Simulation summary

## LaAgPt2Al2 [Cccm]
mBEEF results
remark: doubtful
density of states within about 0.4 eV of the Fermi level: 0.501 states/eV per atom

## In4P3N [#215]
DFT (PBEsol) results
density of states within about 0.4 eV of the Fermi level: 0.140 states/eV per atom
highest zone-centre vibration of the computed cell: 428.5 cm⁻¹
energy of mixing from InP and InN in the F-43m structure: 95.88 meV/atom

## TiZrGe [P4/nmm]
WC results
density of states within about 0.4 eV of the Fermi level: 0.832 states/eV per atom

## TaPt5 [P2/m]
DFT (PBEsol) results
density of states within about 0.4 eV of the Fermi level: 0.713 states/eV per atom
highest zone-centre vibration of the computed cell: 190.4 cm⁻¹

## WRe3S6Te2 [#156]
PBEsol+SOC results
density of states within about 0.4 eV of the Fermi level: 0.550 states/eV per atom
largest spin moment on one atom: 0.181 μB
largest orbital moment on one atom, in size: 0.081 μB

## NiSi2 [Cmce]
TM results
density of states within about 0.4 eV of the Fermi level: 0.301 states/eV per atom

## HgGeTe [#156]
DFT-LDA results
density of states within about 0.4 eV of the Fermi level: 0.211 states/eV per atom

## Sn2SiC [#156]
hybrid DFT (HSE06) results
density of states within about 0.4 eV of the Fermi level: 0.090 states/eV per atom

## Pb3W2N6 [#139]
optB88-vdW results
density of states within about 0.4 eV of the Fermi level: 0.103 states/eV per atom

## NbCoPd [#44]
vdW-DF3-opt2 results
density of states within about 0.4 eV of the Fermi level: 0.885 states/eV per atom

## theta-MnN, (001)-plane biaxial strain: +1.6%
SCAN results
density of states within about 0.4 eV of the Fermi level: 0.299 states/eV per atom
largest spin moment on one atom: 3.633 μB
experimental value: unstrained MnN (θ, tetragonally distorted rocksalt, I4/mmm): ordered moment 3.3 μB (for Mn, 298 K, neutron powder diffraction)

## Ba2Sr3LaCa6 [#107]
DFT (PBEsol) results
density of states within about 0.4 eV of the Fermi level: 1.482 states/eV per atom
shear modulus (Hill average): 7.68 GPa
Young's modulus (Hill average): 19.72 GPa
highest zone-centre vibration of the computed cell: 144.1 cm⁻¹
Poisson's ratio (Hill average): 0.283
longitudinal speed of sound in a polycrystal: 3.011 km/s

## InGaAl2Sb2As2 [#8]
DFT (r2SCAN) results
density of states within about 0.4 eV of the Fermi level: 0.425 states/eV per atom
shear modulus (Hill average): 25.71 GPa
Young's modulus (Hill average): 68.30 GPa
highest zone-centre vibration of the computed cell: 267.1 cm⁻¹
Poisson's ratio (Hill average): 0.328
longitudinal speed of sound in a polycrystal: 4.125 km/s

## BaSrCa2N8 [#3]
DFT (r2SCAN) results
density of states within about 0.4 eV of the Fermi level: 0.461 states/eV per atom
highest zone-centre vibration of the computed cell: 1605 cm⁻¹
energy of mixing from SrCaN4 and BaCaN4 in the C2 structure: 7.476 meV/atom

## Nb2Ag [C2/m]
DFT (r2SCAN) results
density of states within about 0.4 eV of the Fermi level: 0.655 states/eV per atom
highest zone-centre vibration of the computed cell: 242.5 cm⁻¹

## Pd6In3Mg2Ga [Cmmm]
rev-vdW-DF2 results
density of states within about 0.4 eV of the Fermi level: 0.387 states/eV per atom

## ReMo2S3Se2Te [#8]
optB88-vdW results
density of states within about 0.4 eV of the Fermi level: 0.567 states/eV per atom

## Nb4VCrC2N4 [Cm], -3% biaxial strain in the (100) plane
AM05 results
density of states within about 0.4 eV of the Fermi level: 0.368 states/eV per atom

## Au2CuSbSe4 [#121]
hybrid DFT (HSE06) results
density of states within about 0.4 eV of the Fermi level: 0.116 states/eV per atom

## Co6Zn3Si2Ge [#65], (001)-plane biaxial strain: -2%
DFT (PBEsol) results
density of states within about 0.4 eV of the Fermi level: 0.526 states/eV per atom
energy relative to the unstrained cell: 3.887 meV/atom
mean in-plane stress, positive in tension: -3.195 GPa

## Au2SnBi2 [#11]
hybrid DFT (HSE06) results
density of states within about 0.4 eV of the Fermi level: 0.355 states/eV per atom

## TiNb2N3 [#186]
DFT (r2SCAN) results
density of states within about 0.4 eV of the Fermi level: 0.568 states/eV per atom

## Fe2GaB2 [#10]
DFT-LDA results
density of states within about 0.4 eV of the Fermi level: 0.459 states/eV per atom
spin polarisation near the Fermi level: -14.39 %
largest spin moment on one atom: 1.426 μB

## LaRhC2 [#38]
HSE12+SOC results
density of states within about 0.4 eV of the Fermi level: 0.055 states/eV per atom

## In [#63]
DFT (r2SCAN) results
density of states within about 0.4 eV of the Fermi level: 0.455 states/eV per atom
Drude plasma energy (mean over directions): 10.26 eV
resistivity times mean free path, ρλ (mean over directions): 7.363 10⁻¹⁶ Ω m²
experimental value: In (I4/mmm): plasma energy 10.9 eV (unrestricted Drude plus two-Lorentz fit)

## CoRuPd2Si2 [P-4m2]
HSE12s results
density of states within about 0.4 eV of the Fermi level: 0.175 states/eV per atom
spin polarisation near the Fermi level: -45.40 %
largest spin moment on one atom: 2.110 μB

## SnPtMo2S8 [#187]
rVV10 results
density of states within about 0.4 eV of the Fermi level: 0.306 states/eV per atom

## Al2GaB6 [#166]
WC results
density of states within about 0.4 eV of the Fermi level: 0.131 states/eV per atom

## Sn2Te2Se [#12]
r2SCAN+rVV10 results
density of states within about 0.4 eV of the Fermi level: 0.431 states/eV per atom

## WMnO4 [#65]
MGGAC results
density of states within about 0.4 eV of the Fermi level: 0.331 states/eV per atom
largest spin moment on one atom: 4.015 μB
experimental value: WMnO4 (wolframite, monoclinic P2/c): ordered moment 4.5 μB (for Mn, 9 K, neutron diffraction)

## ZrNbB4 [#51], superlattice with 2/2 periodicity
WC results
density of states within about 0.4 eV of the Fermi level: 0.269 states/eV per atom

## Ti3MgN2 [P63/mmc]
DFT (r2SCAN) results
density of states within about 0.4 eV of the Fermi level: 0.514 states/eV per atom